Computed values

| compound | symmetry | functional | remark | V/N [Å3/atom] | experiment |
|---|---|---|---|---|---|
| GeSi$_2$O$_6$ | C2 | DFT-PBE | - | 14 | - |
| Tl$_2$ZnCl$_4$ | P2$_1$ | AM05 | - | 29 | - |
| Cd$_2$Hg$_3$ZnTe$_6$ | Cm | SevenNet-l3i5 (machine-learned potential) | - | 36 | - |
| Mg4AsBr4Cl | P-6, #174 | DFT (LDA) | - | 26 | - |
| CdZnTe$_2$ | Cm | DFT (r2SCAN) | - | 32 | - |
| Mg$_2$ZnCuO$_4$ | Pm | DFT (r2SCAN) | - | 12 | - |
| orthorhombic CrVO4 | Cmcm | PET-OMat-S (machine-learned potential) | - | 12 | volume = 11.38 Å³/atom (diffraction) |
| IrCo | R$\bar{3}$m | DFT (LDA) | - | 12 | - |
| CuAu-ordered Ga$_2$SbAs | - | MACE-MPA-0 (machine-learned potential) | - | 27 | - |
| zincblende HgSe | - | PET-OMAD-S (machine-learned potential) | - | 29 | volume = 27.98 Å³/atom (diffraction) |
| Cs3Bi | Fm-3m | LAK | - | 54 | - |
| Fe$_2$CoAl | P4/mmm | DFT-PBEsol | - | 11 | - |
| SnSi3Ge4 | P-43m | DFT (LDA) | - | 22 | - |
| HfNbO4 | I41/a, #88 | CHGNet 0.3.0 (machine-learned potential) | - | 11 | - |
| VSn2S6 | C2/m | PBE+D3(BJ) | - | 21 | - |
| Zr2PtCu | P4/mmm | PET-OMAD-S (machine-learned potential) | doubtful: it relaxed to a cell whose proportions differ from the given one's by over 8% | 17 | - |
| InGaAl2O6 | Cm | DFT-PBEsol | - | 11 | - |
| NbNiSi | F-43m | PET-OMat-S (machine-learned potential) | - | 15 | - |
| Zn$_2$CdHgS$_4$ | P$\bar{4}$2m | Stillinger-Weber (force field) | - | 22 | - |
| Cs4Sb3As2P | Cm | DFT-PBE | - | 47 | - |
| Rb$_6$PAs | P$\bar{6}$m2 | PET-OMAD-S (machine-learned potential) | - | 40 | - |
| Ge$_3$Sn$_2$SiN$_8$ | Pm | PET-MAD-S 1.6 (machine-learned potential) | - | 13 | - |
| PbSnO$_2$ | P4/nmm | MACE-MPA-0+D3(BJ) (machine-learned potential) | - | 20 | - |
| MoOS | Cmmm | MACE-MPA-0 (machine-learned potential) | doubtful: it relaxed to a cell whose proportions differ from the given one's by over 8% | 17 | - |